Compound & Space group & Method & Result & measured \\
\hline
Mn3Ir & P63/mmc & DFT-LDA & density of states within about 0.2 eV of the Fermi level 1.060 states/eV per atom & - \\
β-tridymite SiO2 & P63/mmc & PW91 & volume 18 Å³ per atom & volume 15.23 Å³/atom (diffraction) \\